SrMg3PbN4 (Cm), +3% uniaxial strain along [001]; GGA-PBEsol; atomic volume: 14.9 Å³ per atom
Al2Fe8Si (#12), spin-polarized, FM; rMS-RPBEl; magnetic moment: 1.41 μB per atom
NaSr2Fe2N3 (C2/c), -3% uniaxial strain along [100]; GGA-PBEsol; atomic volume: 15.4 Å³ per atom
ZrTeBrI (#160); rev-vdW-DF2; heat of formation: -0.78 eV atom⁻¹
cubic cesium lead chloride, (001) biaxial strain, ε_∥ = +1%, ε_⊥ = 0; r²SCAN; energy relative to the unstrained structure: 1.098 meV/atom; average in-plane normal stress (+ tensile, − compressive): 0.625 GPa
In2ZnLi (#166); PET-MAD-S 1.6 (machine-learned potential); bulk modulus B_0: 41 GPa
Bi2Ba5OSe (#123), lattice fixed to that of Ba5Bi2OTe; r²SCAN; Debye temperature from elastic constants: 181.6 K
Al4B2N4AsP (#8); r²SCAN+D3(BJ)-ATM; heat of formation: -0.90 eV atom⁻¹
WTiO5 (#15); SevenNet-0 (machine-learned potential) (remark: without LO-TO splitting); highest Γ-point phonon frequency: 971 1/cm
Sn3Nb2Te10 (#12); mBEEF; average DOS within approximately ±0.4 eV of the Fermi level: 0.471 states/eV per atom
K2MoF6 (P-3m1); TPSS; atomic volume: 16.5 Å³ per atom
Bi3AsS3 (#11); WC (remark: doubtful: it includes the strain energy of another functional's geometry); heat of formation: -0.25 eV atom⁻¹
MeCN (#14); r²SCAN+D3(BJ); shortest C nearest-neighbour distance: 1.090 Å; maximum first-shell bond length around carbon: 1.154 Å
Zr3HfS6Se2 (#166); r²SCANh; computed lowest direct bandgap: 1.018 eV
Ag2SnSe2Te (Cmc21), at 0.5 GPa; HSE; atomic volume: 29.7 Å³ per atom
bismuth oxyselenide (#139); DD-r²SCANH; computed energy band gap: 1.24 eV
TaTiSi (P4/nmm); HSE; atomic volume: 16.4 Å³ per atom
scheelite-type calcium molybdate (#88), (001) plane strained biaxially by -2%; GGA-PBEsol (remark: without LO-TO splitting); highest Γ-point phonon frequency: 883 1/cm; vs experimental value: unstrained CaMoO4 (scheelite, I41/a): highest zone-centre phonon = 880 cm⁻¹ (powder, Raman)
Cd3NbAu4 (P4/mmm); HISS; computed energy band gap: 0.00 eV
Sn3Ge2Pb7 (#156); PET-OMat-S (machine-learned potential) (remark: without LO-TO splitting); highest Γ-point phonon frequency: 183 1/cm
Sn3As2Se3Te3 (#12), lattice fixed to that of Sn3Sb2Se3Te3; GGA-PBEsol; average DOS within approximately ±0.4 eV of the Fermi level: 0.397 states/eV per atom
Sn2NiCuAg4 (#6), ε = +1% along [100], all other strain components zero; BLYP (remark: doubtful: it relaxed to a cell whose proportions differ from the given one's by over 8%); average DOS within approximately ±0.2 eV of the Fermi level: 0.399 states/eV per atom; energy relative to the unstrained structure: 0.437 meV/atom; uniaxial normal stress (compression negative): 0.622 GPa
sodium uranate(V) (#221); WC; magnetic moment: 0.20 μB per atom
PdNiIn2Bi (P3m1); HSE; computed energy band gap: 0.00 eV
Ge4SnSTe2Se2 (#12); r²SCAN; atomic volume: 25.2 Å³ per atom
Co2Si (P63/mmc); r²SCAN; heat of formation: -0.23 eV atom⁻¹; vs experimental value: Co2Si (Pnma): formation enthalpy = -123 kJ/mol, or -0.425 eV per atom (give or take 0.021, at 298 K, by Knudsen effusion mass spectrometry)
bcc iron (#229), uniaxial [111] strain of -0.8%; GGA-PBEsol; lattice parameter a: 2.781 Å; mass per unit volume: 8.624 g/cm^3; average distance from each atom to its closest neighbor: 2.392 Å; shortest Fe nearest-neighbour distance: 2.392 Å; maximum first-shell bond length around iron: 2.414 Å; mean transverse normal strain: 0.204 %; vs experimental value: unstrained Fe (Im-3m): density = 7.874 g/cm³ (at STP); unstrained Fe (α, Im-3m): a = 2.866 Å
AlGa4BP4Sb2 (#8); r²SCAN; atomic volume: 21.2 Å³ per atom
tantalum carbide (#189); PET-MAD-S 1.6 (machine-learned potential); atomic volume: 12.2 Å³ per atom; vs experimental value: TaC (Fm-3m): volume = 11.04 Å³/atom (diffraction)
AuY4AsSe2 (#74); GGA-PBEsol; atomic volume: 23.9 Å³ per atom
Ni7GeSi6 (P4/mmm); GGA-PBEsol; heat of formation: -0.36 eV atom⁻¹
TaSn3Se8 (P-3m1); PET-OMat-S (machine-learned potential) (remark: doubtful: it includes the strain energy of another functional's geometry); heat of formation: -0.41 eV atom⁻¹